crystal	symmetry	case	expt.	method	remark	result
VMoN$_2$	P4/mmm	P = 6 GPa	-	PBEsol	-	mean atomic volume 9.1 Å³ per atom
RuNiAl$_2$	P4/mmm	-	-	PET-OMat-S (machine-learned potential)	-	mean atomic volume 12.9 Å³ per atom
LuSnPBr	R3m	-	-	LDA	-	density of states within about 0.2 eV of the Fermi energy 0.625 states/eV per atom; mean carrier speed at the Fermi energy 2.386 10⁵ m/s
β-Si$_3$N$_4$	-	[0001] axis strained uniaxially by -0.8%	unstrained Si3N4 (amorphous): band gap = 5.0 eV (approximate value)	HSE06@PBE	-	theoretical E$_g$ 5.90 eV
LaPbAlTiO6	P4/nmm	-	-	r2SCAN	doubtful	CBM effective mass 0.65 m0
BAlN$_2$	P3m1	-	-	HSE06@PBE	-	theoretical E$_g$^dir 6.432 eV
CrVO4	Cmmm	-	CrVO4 (Cmcm): volume = 11.38 Å³/atom (diffraction)	PBEsol	-	mean atomic volume 9.5 Å³ per atom
Hf$_2$WVO$_8$	C2/m	-3% (001) biaxial strain	-	PBE	-	mean atomic volume 11.7 Å³ per atom
Ni$_3$Cu	I4/mmm	[110] axis strained uniaxially by -1.5%	-	PBE	-	mean lateral strain ε$_{lat}$ 0.447 %
ZnIn$_2$Se$_4$	I$\bar{4}$	+2.25% (001) biaxial strain	-	r2SCAN	-	ΔE vs. the undeformed cell 4.163 meV atom⁻¹; mean biaxial stress (tension positive) 1.040 GPa
SrCaTi$_2$O$_6$	I$\bar{4}$2m	-3.6% equibiaxial strain in (001), other strain components zero	-	rigid-ion Morse (force field)	-	ΔE vs. the undeformed cell 39.94 meV atom⁻¹; mean biaxial stress (tension positive) -16.69 GPa
GaB$_5$N$_4$P$_2$	Amm2	P = 1.5 GPa	-	PBE+D3(BJ)	-	mean atomic volume 11.2 Å³ per atom